At the HSE06 level, tetragonal NaSiBO4 (I-4) shows a theoretical lowest direct bandgap of 7.80 eV, a D_calc of 2.77 g cm⁻³ and an energy above the convex hull of competing phases of -11 meV/atom.

According to HSE06, rhombohedral KBi3O6 (R3) has a theoretical lowest direct bandgap of 2.12 eV.

According to HSE06+D3, trigonal PbHgS2 (P3m1) has a theoretical lowest direct bandgap of 1.38 eV, a D_calc of 7.66 g cm⁻³ and an energy above the convex hull of competing phases of 51 meV/atom.

At the HSE06 level, rock-salt thallous bromide (Fm-3m) shows a theoretical lowest direct bandgap of 2.80 eV. Experiment gives TlBr (Pm-3m) a smallest direct gap of 3.02 eV.

According to HSE06, cubic LaRhSe (F-43m) has a theoretical lowest direct bandgap of 1.06 eV.

According to r2SCANh, alpha-lithium metaaluminate (R-3m) has a theoretical lowest direct bandgap of 8.62 eV and a D_calc of 3.45 g cm⁻³. As measured, LiAlO2 (R-3m) has a density of 3.4 g/cm³ (α, theoretical density).

At the HSE06 level, hexagonal Ba2CuPO (P6_3/mmc) shows a theoretical lowest direct bandgap of 1.23 eV.

According to HSE06, alpha-sodium metathioantimonite has a theoretical lowest direct bandgap of 1.28 eV. In experiments on NaSbS2 (alloy, Fm-3m), the smallest direct gap is 2.0 eV (film, optical absorption).

According to HSE06, trigonal ordered CuI0.5Br0.5 (P3m1) has a theoretical lowest direct bandgap of 2.42 eV.

At the HSE06+D3 level, PbSnI4 (P21/m) shows a theoretical lowest direct bandgap of 1.91 eV, a bandgap calculated with spin–orbit coupling (SOC) of 1.59 eV, a D_calc of 5.72 g cm⁻³ and an energy above the convex hull of competing phases of 41 meV/atom.

At the HSE06 level, tetragonal ordered Mg0.6Zn0.4O (I4/mmm) shows a theoretical lowest direct bandgap of 4.94 eV.

According to HSE06+D3, monoclinic Li3(NH2)2Br (C2) has a theoretical lowest direct bandgap of 5.52 eV and a D_calc of 2.30 g cm⁻³.

At the HSE06 level, monoclinic NaTaN2 (P2/c) shows a theoretical lowest direct bandgap of 2.57 eV.

At the HSE06 level, monoclinic KAgMgTe2 (P2/m) shows a theoretical lowest direct bandgap of 2.32 eV.

At the HSE06 level, hexagonal calcium monophosphide (CaP) (P-62m) shows a theoretical lowest direct bandgap of 1.74 eV.

At the HSE06 level, rhombohedral Na3TlF6 (R3) shows a theoretical lowest direct bandgap of 5.51 eV.